Simulation summary

formula, space group, system, experimental value, method, remark, result
AgO, P42/mmc, -, AgO (C2/c): volume 13.33 Å³/atom (diffraction), DFT (PBEsol), -, mean atomic volume 14.2 Å^3/atom
SnSi4C2Ge3, #160, -, -, rev-vdW-DF2, -, D(E) averaged from about 0.2 eV below to about 0.2 eV above E_F 0.254 states/eV per atom
In3BP2As2, #6, -, -, DFT (PBEsol), -, enthalpy of formation 0.09 eV per atom
ordered WS1.25Se0.75, #8, Cm order with 35% unlike pairs, -, PET-MAD-S 1.6+D3(BJ) (machine-learned potential), -, mean atomic volume 18.9 Å^3/atom
chromium telluride (Cr2Te3), #148, -, -, DFT (PBEsol), -, enthalpy of formation -0.15 eV per atom
ScBN2, P-6m2, -, -, r2SCAN meta-GGA, doubtful: it includes the strain energy of another functional's geometry, enthalpy of formation 0.02 eV per atom
L12 Pd3Fe, -, -, -, DFT (PBEsol), -, mean atomic volume 14.1 Å^3/atom
strontium barium ruthenium oxide (SrBaRu2O6), #225, -1.5% biaxial strain in the (001) plane, -, AM05, doubtful, net magnetization 0.30 μB per atom